{"compound": "Co₅AlCu", "space_group": "I4mm", "method": "HSE06", "computed VBM–CBM gap [eV]": 0.0}
{"compound": "C₄H₈N₃O₄P", "space_group": "P1", "system": "under 1.5 GPa", "method": "MN12-SX", "computed VBM–CBM gap [eV]": 4.6}
{"compound": "Cu₂SiSe₃", "space_group": "Cc", "method": "HSE06", "computed VBM–CBM gap [eV]": 1.4}
{"compound": "Ni4Al5", "space_group": "P-1", "method": "HSE06", "computed VBM–CBM gap [eV]": 0.0}
{"compound": "Tl₂TeS₄", "space_group": "C2/m", "method": "MN12-SX", "computed VBM–CBM gap [eV]": 1.2}
{"compound": "La₂OSeF₂", "space_group": "R-3m", "system": "under 16 GPa", "method": "PBEsol", "computed VBM–CBM gap [eV]": 2.9}
{"compound": "WPd₃", "space_group": "P4/mmm", "method": "PBEsol", "computed VBM–CBM gap [eV]": 0.0}
{"compound": "LaVO₄", "space_group": "I4₁/a", "method": "GW (G0W0@r2SCAN)", "computed VBM–CBM gap [eV]": 5.1, "expt.": "LaVO4 (monoclinic monazite, P21/c): band gap = 3.5 eV (powder)"}